Calculated properties

At the r2SCAN+rVV10 level, Nd4BI3Cl2 [C2/m, monoclinic] shows a volume of 32.8 Å³/atom.
According to r2SCAN+rVV10, C22H32NiO4P2S4 [P-1] has a volume of 9.9 Å³/atom.
According to r2SCAN meta-GGA, Rh2Ga [I4/mmm] has a volume of 13.7 Å³/atom.
According to r2SCAN+rVV10, C23H38N2O [C2] has a volume of 7.8 Å³/atom.
At the r2SCAN+rVV10 level, BiTeI [P63mc] shows a volume of 38.5 Å³/atom.
According to r2SCAN+rVV10, EuZn2Sb2 [P-3m1] has a volume of 25.9 Å³/atom.
At the r2SCAN meta-GGA level, YScIr [Pnma] shows a volume of 22.0 Å³/atom.
At the r2SCAN+rVV10 level, Rb2TiBr6 [Fm-3m] shows a volume of 31.2 Å³/atom.
At the r2SCAN meta-GGA level, Cu2Pd2Ni [C2/m, monoclinic] shows a volume of 12.8 Å³/atom.
When MgV2O4 (Fd-3m) is measured, the volume is 10.66 Å³/atom (diffraction). At the r2SCAN+U level, MgV2O4 [P1] shows a volume of 10.7 Å³/atom.
According to r2SCAN meta-GGA, Ba2Sr2Ca [Immm] has a volume of 56.8 Å³/atom.
According to r2SCAN meta-GGA, In2LaSr [P2_1/m, monoclinic] has a volume of 34.7 Å³/atom.
At the r2SCAN meta-GGA level, Al4Zn2Ba3 [C2/m, monoclinic] shows a volume of 29.1 Å³/atom.
At the r2SCAN+U level, PuInCs2Br6 [P2_1/c, monoclinic] shows a volume of 41.7 Å³/atom.
At the r2SCAN meta-GGA level, Ca2C2H [C2/c] shows a volume of 17.2 Å³/atom.
According to r2SCAN meta-GGA, Y2CuZn2 [C2/m] has a volume of 20.5 Å³/atom.
According to r2SCAN meta-GGA, SnScCuSe3 [C2/m, monoclinic] has a volume of 22.5 Å³/atom.
According to r2SCAN meta-GGA, Mg2LaGe2 [P4/mmm, tetragonal] has a volume of 22.4 Å³/atom.
According to r2SCAN meta-GGA, YCoPdSi2 [I-4m2] has a volume of 16.0 Å³/atom.
According to r2SCAN+rVV10, UAu2Cs2Te4 [C2/m, monoclinic] has a volume of 36.6 Å³/atom.
According to r2SCAN meta-GGA, Sn3Zn2O8 [C2/m, monoclinic] has a volume of 12.4 Å³/atom.
At the r2SCAN meta-GGA level, Al9Cu3Ca2 [C2/c, monoclinic] shows a volume of 16.8 Å³/atom.
At the r2SCAN+U level, PuInAcO6 [P-31c, trigonal] shows a volume of 16.1 Å³/atom.
At the r2SCAN+rVV10 level, La4RhAsTe2 [P2/m] shows a volume of 31.1 Å³/atom.
At the r2SCAN meta-GGA level, Ir2Zr4N [Fd-3m, cubic] shows a volume of 17.1 Å³/atom.
According to r2SCAN+rVV10, C34H30N4O2 [P-1] has a volume of 9.2 Å³/atom.
According to r2SCAN+rVV10, CuGdCsS3 [Cmcm, orthorhombic] has a volume of 26.3 Å³/atom.
According to r2SCAN meta-GGA, Ba2SrSi6 [P6/mmm] has a volume of 24.4 Å³/atom.
At the r2SCAN meta-GGA level, Zn8Ag3La3 [Immm, orthorhombic] shows a volume of 19.9 Å³/atom.
When C8H18N10S2 (P-1) is measured, the volume is 9.44 Å³/atom (173 K, diffraction). At the r2SCAN+rVV10 level, C8H18N10S2 [P-1, triclinic] shows a volume of 9.0 Å³/atom.
At the r2SCAN+rVV10 level, CsLaMgTe3 [Cmcm] shows a volume of 39.8 Å³/atom.
At the r2SCAN meta-GGA level, Cu2Pt5Mn [I4/mmm, tetragonal] shows a volume of 14.2 Å³/atom.